Calculated properties

* Al3Mn [#136], under biaxial strain of +1.6% in the (001) plane: DFT (PBEsol) volume 16 Å³/atom
* Ca2HgO2Cl2 [C2/m]: r2SCAN meta-GGA hole mass (harmonic mean over directions) 1.625 m_e
* VSn4 [I-42m]: DFT-LDA (remark: doubtful: it includes the strain energy of another functional's geometry) formation energy 0.0 eV/atom
* VInO4-V, (100) plane strained biaxially by +2%, remaining dimensions unchanged: r2SCAN meta-GGA calculated band gap 1.9 eV
* BiTh [#166]: DFT (PBEsol) density of states within about 0.4 eV of the Fermi level 1.129 states/eV per atom
* AsS [#186]: HSE06+D3(BJ) (remark: doubtful: it includes the strain energy of another functional's geometry) energy relative to the C2/c structure 684.7 meV/atom
* AlAgS2 [#160]: HSE06 hybrid DFT calculated smallest direct gap 2.825 eV, median energy of the optical transitions 7.134 eV [observed: AlAgS2 (I-42d): band gap 3.13 eV (single crystal, room-temperature gap)]
* GaCu2Zr [#194]: TPSS density of states within about 0.2 eV of the Fermi level 0.450 states/eV per atom
* Ag5S2Cl [#12]: r2SCAN meta-GGA calculated smallest direct gap 2.219 eV
* InGeP [P63mc]: r2SCAN meta-GGA (remark: doubtful) lattice constant c 11.22 Å, mean distance from the In site to its 6 nearest neighbours 3.057 Å
* pseudobrookite-type TiSc2O5: DFT (PBEsol) calculated band gap 3.2 eV
* U3Si2C2 [#139]: SevenNet-l3i5 (machine-learned potential) (remark: without LO-TO splitting) highest zone-center phonon 712 cm-1
* AlB2-type TaB2 [#191]: DFT (PBEsol) formation energy -0.7 eV/atom [observed: formation enthalpy -209.3 kJ/mol, or -0.7231 eV/atom (298 K)]
* kesterite SnZnCu2Se4 [#82], -3% [100] uniaxial strain: r2SCAN meta-GGA volume 23 Å³/atom [observed: unstrained SnZnCu2Se4 (I-42m): volume 22.93 Å³/atom (diffraction)]
* Ag5Li3 [P4/mmm]: DFT (PBEsol) volume 17 Å³/atom
* CoRhMnGe [#216]: r2SCAN meta-GGA bulk modulus 196 GPa
* ordered K0.5Na0.5TlCl4 [#82], -2% [100] uniaxial strain: PBEsol+D3(BJ) (remark: doubtful) hole mass (harmonic mean over directions) 2.111 m_e
* Bi7PS12 [Pm]: rev-vdW-DF2 hole mass (harmonic mean over directions) 1.234 m_e
* CSi7 [#166]: WC density of states within about 0.4 eV of the Fermi level 0.110 states/eV per atom
* Zn4Mg3Se7 [#160]: DFT-LDA hole mass (harmonic mean over directions) 0.319 m_e
* SnBa [#194]: vdW-DF-C09 (remark: doubtful) density of states within about 0.2 eV of the Fermi level 1.166 states/eV per atom, mean Fermi velocity 3.742 10⁵ m/s
* InSiO3 [#162], -1% [1-100] uniaxial strain: TPSSh calculated band gap 3.0 eV
* Rh7Ir [#225]: HSE12 bulk modulus 312 GPa
* Co2RhIrTa4 [#38]: MACE-MPA-0 (machine-learned potential) volume 15 Å³/atom